Calculated properties

[PBEsol] TaNiAl2 (I-4m2): calculated band gap = 0.00 eV
[PBE] Na4PNBr2 (P3m1), on the lattice of Na4PNCl2: calculated band gap = 0.00 eV
[PBE] eta-Cu2In (P63/mmc), at 6 GPa: calculated band gap = 0.00 eV
[PBE] CaH₈Mg₃ (Immm), at 4.5 GPa: calculated band gap = 2.55 eV
[PBEsol] normal spinel Ga₂MgO₄: calculated band gap = 3.50 eV
[LDA (VWN)] InTe (C2/m), -1.5% biaxial strain in the (001) plane (remark: doubtful: the gap is so narrow that the bands may be crossed or inverted): calculated band gap = 0.03 eV [observed: unstrained InTe (I4/mcm): band gap = 0.22 eV (polycrystal, optical absorption)]
[RPBE] BaSrHfTiO6 (F-43m): calculated band gap = 2.52 eV
[HSE06] B20 CoGe, at 8 GPa: calculated band gap = 0.00 eV [observed: CoGe (P213) at ambient pressure: band gap = 0 eV (metallic, no gap)]
[HSE06] Bi₂S₃, two-dimensional (2D) nanosheet, +1% biaxial strain in its plane: calculated band gap = 2.11 eV
[r2SCAN+SOC] TiNbGe2 (Amm2), -0.75% biaxial strain in the (100) plane: calculated band gap = 0.00 eV
[HSE03] NbP (I41md), +2% uniaxial strain along [001]: calculated band gap = 0.00 eV [observed: unstrained NbP (non-centrosymmetric tetragonal, I41md): band gap = 0 eV (metallic, no gap)]
[PBE0@PBE] ordered Hf₀.₅Zr₀.₅SiO₄ (I-4m2), -3% biaxial strain in the (001) plane: calculated band gap = 8.00 eV